Compound & Symmetry & measured & Functional & Result \\
\hline
SnSc3B & Pm-3m & volume = 19.10 Å³/atom (diffraction) & DFT (PBE) & cell volume per atom 20 Å3/atom \\
AlNi4Zr5 & P4/m & - & r2SCAN meta-GGA & calculated E_gap 0.0 eV \\
FeYS2 & I4122 & - & r2SCAN meta-GGA & cell volume per atom 21 Å3/atom \\
Ir2UCaGe6 & P4mm & - & DFT (PBE) & largest atomic magnetic moment 2.38 μ_B; saturation magnetisation μ_0M_s 0.00 T; abs((N_↑ − N_↓)/(N_↑ + N_↓)) at E_F 0.0 %; FM stabilisation energy against the most favourable competing order -20 meV per magnetic atom \\
Sn2ZnBaSe6 & P1 & - & r2SCAN meta-GGA & cell volume per atom 30 Å3/atom \\
SnHgK2 & Cmcm & - & HSE06 with spin-orbit coupling & calculated E_gap 0.3 eV \\
AlSi4C4N & P3m1 & - & HSEsol & calculated E_gap 2.4 eV \\
europium(II) metaborate & Aea2 & - & r2SCAN meta-GGA & calculated hydrostatic band-gap deformation potential (∂E_g/∂ ln V) -1.89 eV; hydrostatic pressure coefficient of E_g 30.7 meV per GPa; calculated derivative of the smallest direct bandgap with respect to ln V -1.89 eV; relative gain in the moments on expanding the lattice by 1% in volume 0.00 % \\